DFT results

| crystal | space group | system | theory | remark | result | lab value |
|---|---|---|---|---|---|---|
| HfOsSi | P-62m, No. 189 | - | LDA | - | formation energy from the elements -0.89 eV atom⁻¹ | - |
| Na3Zr3In2C2 | P-4m2 | - | r2SCAN | - | formation energy from the elements -0.01 eV atom⁻¹ | - |
| LaScO3 (lanthanum scandate) | P3m1, No. 156 | at 16 gigapascals | PBEsol | doubtful | harmonic average of the effective mass of holes over crystal directions 1.116 m_0 | - |
| W3MoSe4Te4 | Pmm2, No. 25 | +2% uniaxial strain parallel to [001] | PBE+D3(BJ) | doubtful | effective mass of electrons 0.47 m_0 | - |
| hexagonal potassium antimonide | - | at 2 gigapascals | PBE | doubtful | harmonic average of the effective mass of holes over crystal directions 1.450 m_0 | - |
| Mg3Zn5O8 | Pm, No. 6 | Pm-ordered, unlike-pair fraction 46% | HSE06@PBE | - | calculated lowest direct bandgap 3.354 eV | - |
| Sr2HfTiO6 | P4/mmm, No. 123 | - | PBEsol | - | cell volume per atom 12.8 A^3/atom | - |
| anatase titanium dioxide | - | - | GFN1-xTB (tight binding) | - | frequency of the lowest Γ-point optical mode (negative values denote imaginary frequencies) -77.94 cm-1 | - |
| Mn2OSe | P-4m2, No. 115 | (001) in-plane biaxial strain of +1% | PBEsol | - | calculated band gap 0.00 eV | - |
| K2TaSbO6 | P4/mmm, No. 123 | at 10 gigapascals | HSE06@PBE | - | calculated lowest direct bandgap 3.486 eV | - |
| Bi2RuFeO6 | R3 | - | r2SCAN | - | net magnetic moment μ 0.49 μ_B/atom | - |
| In5P3As2 | Cm, No. 8 | - | HSE06 | - | calculated band gap 1.03 eV | In5P3As2 (alloy, F-43m): band gap = 0.93 eV (film, 4 K, photoluminescence) |